First-principles data

With r²SCAN-L, we obtain for a substitutional phosphorus impurity at the antimony site in monoclinic AlGa5As5Sb in Cm, no. 8 (site fraction 1/4) a theoretical widest gap near the Fermi level of 0.866 eV and a theoretical gap between filled and empty levels of 0.866 eV.

With HSE06, we obtain for a substitutional indium impurity at the titanium site in orthorhombic TiSrSi2O7 in Cmcm, no. 63 (site fraction 1/4) a theoretical widest gap near the Fermi level of 3.294 eV, a theoretical gap between filled and empty levels of 3.294 eV, a net spin moment of the cell of 1 μB and a largest spin moment on one atom of 0.878 μB.

With HISS, we obtain for a substitutional cobalt impurity at the aluminum site in tetragonal Al2Ru in I4/mmm, no. 139 (site fraction 1/32) (remark: doubtful: the moment doesn't fit the electron count, so bands are partly filled on this k-mesh) a theoretical widest gap near the Fermi level of 0.302 eV, a theoretical gap between filled and empty levels of 0.000 eV, a net spin moment of the cell of 1.5 μB and a largest spin moment on one atom of 1.779 μB. As measured, undoped Al2Ru (Fddd) has a band gap of 0.3 eV (polycrystal, 95% dense, Arrhenius fit of resistivity above 500 K).

With HSE06+D3(BJ), we obtain for Bi substituting for Se (site 2 of 3) in a sheet of PdSe6I2 (1 in 24) (remark: doubtful: a missing or small moment may come from starting with too little spin, or none) a theoretical widest gap near the Fermi level of 1.270 eV and a theoretical gap between filled and empty levels of 0.000 eV.

Calculations on a neutral aluminum-on-sodium antisite in a sheet of AlNaP2Se6 (supercell of 40 atoms) with HSE06 yield a theoretical widest gap near the Fermi level of 2.173 eV.

With HSE06+D3(BJ), we obtain for a neutral selenium vacancy defect (next to 1 Hf and 2 Sn) in monoclinic PtSnHfSe6 in Cm, no. 8 (supercell of 27 atoms) a theoretical widest gap near the Fermi level of 1.038 eV and a theoretical gap between filled and empty levels of 1.038 eV.

Calculations on a neutral gold vacancy defect in a sheet of InAuTe2 (supercell of 32 atoms) with HSE06 yield a theoretical widest gap near the Fermi level of 1.208 eV, a theoretical gap between filled and empty levels of 1.208 eV, a net spin moment of the cell of 1 μB and a largest spin moment on one atom of 0.299 μB.

Calculations on hexagonal Hg3AsS4Cl in P63mc, no. 186 with DD-RSH-CAM yield a theoretical widest gap near the Fermi level of 2.916 eV and a theoretical gap between filled and empty levels of 2.916 eV. In experiments on Hg3AsS4Cl (P63mc), the optical gap is 2.41 eV (taken as an indirect gap, at room temperature, from a Tauc plot of absorption, on a single crystal).